Computed values

According to HSE06+D3, AlAsSZn [R3m] has a theoretical smallest direct gap of 2.34 eV, a theoretical fundamental gap including spin–orbit effects of 2.24 eV, a D_calc of 4.00 g/cm^3 and a decomposition energy (negative if stable) of 3 meV/atom. At the HSE06 hybrid DFT level, kyawthuite (BiO4Sb) [C2/c] shows a theoretical smallest direct gap of 4.39 eV, a theoretical fundamental gap including spin–orbit effects of 4.06 eV, a D_calc of 8.25 g/cm^3 and a decomposition energy (negative if stable) of -67 meV/atom. At the HSE06 hybrid DFT level, Bi2Ga4O9 [P21212] shows a theoretical smallest direct gap of 4.23 eV and a theoretical fundamental gap including spin–orbit effects of 4.02 eV. Experimentally, Bi2Ga4O9 (Pbam) has a band gap of 2.75 eV (powder). According to HSE06 hybrid DFT, ordered Cd0.2Zn0.8Te [I-4] has a theoretical smallest direct gap of 2.14 eV.